Computed values

According to r2SCAN, KBa2BiO5 (space group Immm) (-0.5% biaxial strain in the (010) plane) has a ΔE vs. the undeformed cell of 0.502 meV/atom and an average in-plane stress (σ_xx + σ_yy)/2 (tensile > 0) of -0.866 GPa.

According to MACE-MPA-0 (machine-learned potential), Co2Cu (space group P-3m1) has a V/N of 11.3 Å³ per atom.

According to r²SCAN+rVV10, a sheet of SnSeTe (remark: doubtful) has an electron work function of 5.55 eV.

At the r2SCAN level, V3Cr4 (space group No. 148) shows a unit cell dimension a of 10.79 Å, a c-axis lattice parameter of 4.995 Å, a theoretical density of 7.144 g/cm3, a mean nearest-neighbour distance of 2.480 Å, a shortest center-to-vertex distance in the Cr coordination polyhedron of 2.475 Å and a first-shell Cr bond distance (max.) of 2.522 Å.

According to r2SCAN, SrAu2Al2 (space group No. 129) has a unit cell dimension a of 4.487 Å, a c-axis lattice parameter of 10.55 Å, a theoretical density of 8.373 g/cm3 and a mean nearest-neighbour distance of 2.769 Å.

According to PET-OMat-S (machine-learned potential), CrW2CN2 (space group I4/mmm) has a formation energy from the elements of -0.11 eV per atom.

According to r2SCAN, Ge3Si4C3 (space group No. 160) (uniaxial strain ε = +1.5% along [11-20]) has a unit cell dimension a of 3.441 Å, a c-axis lattice parameter of 43.88 Å, a theoretical density of 4.021 g/cm3, a mean nearest-neighbour distance of 1.991 Å, a shortest center-to-vertex distance in the Si coordination polyhedron of 1.881 Å and a first-shell Si bond distance (max.) of 2.394 Å.

According to HSE06, HfZrO4 (space group No. 6) has a V/N of 11.2 Å³ per atom.

According to rev-vdW-DF2, Ga2B2N3As (space group P3m1) (at 4 GPa) has a near-Fermi-level density of states (DOS, window half-width ≈ 0.2 eV) of 0.213 states/eV per atom.

According to PBEsol, Ti3Fe2Co (space group No. 8) has a theoretical density of 6.764 g/cm3, a mean nearest-neighbour distance of 2.484 Å, a unit cell dimension a of 9.456 Å, a lattice constant b of 2.989 Å, a c-axis lattice parameter of 5.753 Å and a cell angle beta (conventional cell) of 108.4 degrees.

At the rev-vdW-DF2 level, Se (space group C2/c) (+1% biaxial strain in the (001) plane) shows a V/N of 28.9 Å³ per atom. In experiments on unstrained Se (P21/c), the volume is 30.28 Å³/atom (diffraction).

At the PET-OMat-S (machine-learned potential) level, Nb2Ru5Co (space group No. 47) (remark: without LO-TO splitting) shows a highest-frequency Γ mode without LO–TO splitting of 209 cm^-1.

According to HISS+SOC, C7H8O2Te (space group No. 2) (at a pressure of 2 GPa) has a calculated electronic band gap of 2.77 eV.

At the rVV10 level, CCl2OS (space group P21/c) shows a bulk modulus B_0 of 12 GPa.

At the PBEsol level, Cu2Fe5Pd (space group Imm2) shows a V/N of 11.8 Å³ per atom.

According to WC, MgRuIrSn (space group No. 216) has a near-Fermi-level density of states (DOS, window half-width ≈ 0.2 eV) of 0.380 states/eV per atom and an average Fermi velocity of 6.819 10⁵ m/s.

According to HSE06, Hf2SnV2Se10 (space group No. 164) (remark: doubtful: it includes the strain energy of another functional's geometry) has a formation energy from the elements of -0.98 eV per atom.

At the r2SCAN level, Au2Cu3NiGa2 (space group No. 38) shows a V/N of 13.7 Å³ per atom.

At the r²SCAN+rVV10 level, TiMo3Se2Te6 (space group P3m1) (-1% biaxial strain in the (0001) plane) shows a V/N of 24.6 Å³ per atom.

At the HSE06+D3 level, InSb3S2Te4 (space group No. 6) ((001) plane strained biaxially by +2%) shows a calculated minimum direct energy gap of 1.034 eV, a ΔE vs. the undeformed cell of 4.837 meV/atom and an average in-plane stress (σ_xx + σ_yy)/2 (tensile > 0) of 1.238 GPa.

According to PBEsol, Ir2Co2PdAl5 (space group No. 12) has an average distance from the Pd site to its 14 nearest neighbors of 2.736 Å.

At the MS-PBEl level, CaAuAs (space group No. 187) shows a near-Fermi-level density of states (DOS, window half-width ≈ 0.2 eV) of 0.254 states/eV per atom and an average Fermi velocity of 4.788 10⁵ m/s.

At the vdW-DF-cx level, BaLaMn2S5 (space group No. 123) ((001) plane strained biaxially by -1.5%) shows a total magnetic moment per atom of 0.90 Bohr magnetons per atom.

At the r2SCAN level, InB6N4As3 (space group No. 44) ((010) plane strained biaxially by -1.6%) shows a V/N of 10.0 Å³ per atom.

According to r2SCAN, Fe5Co2Pt (space group No. 160) ((0001) plane strained biaxially by +4.5%) has a near-Fermi-level density of states (DOS, window half-width ≈ 0.2 eV) of 0.596 states/eV per atom, a spin polarization near the Fermi level of -52.62 %, a maximum local spin moment of 3.144 μ_B, a ΔE vs. the undeformed cell of 56.24 meV/atom and an average in-plane stress (σ_xx + σ_yy)/2 (tensile > 0) of 15.37 GPa.

At the LDA level, Zr4FeNiSb2 (space group No. 6) (remark: doubtful: it includes the strain energy of another functional's geometry) shows a formation energy from the elements of -0.54 eV per atom.

At the r2SCAN level, BeMg3TeS3 (space group Amm2) shows a hole effective mass m_h* harmonically averaged over directions of 0.476 m_e and a median photon energy of the optical transitions of 6.911 eV.

At the rMS-RPBEl level, Co6NiTa2V2 (space group No. 156) shows a near-Fermi-level density of states (DOS, window half-width ≈ 0.4 eV) of 0.894 states/eV per atom.

At the PBEsol level, Mn3C (space group No. 62) shows a 589 nm refractive index of 3.863 and a 193 nm refractive index of 1.525.

According to optB88-vdW, rutile MgF2 has a V/N of 11.3 Å³ per atom. Measurements on it find a volume of 10.73 Å³/atom (diffraction).

According to optB86b-vdW, Y2Co5P2 (space group P4/mmm) has a near-Fermi-level density of states (DOS, window half-width ≈ 0.2 eV) of 0.613 states/eV per atom, a spin polarization near the Fermi level of -25.94 % and a maximum local spin moment of 0.425 μ_B.

At the PBEsol level, MoMnIrGe (space group No. 216) (uniaxial strain ε = -1% along [001]) (remark: doubtful) shows a near-Fermi-level density of states (DOS, window half-width ≈ 0.2 eV) of 0.334 states/eV per atom, an average Fermi velocity of 3.401 10⁵ m/s, a spin polarization near the Fermi level of 44.66 %, a maximum local spin moment of 2.626 μ_B, an E_MCA (positive: easy axis, negative: easy plane) of -0.035 meV/atom and a K_MCA (> 0 for an easy axis) of -0.414 MJ/m³.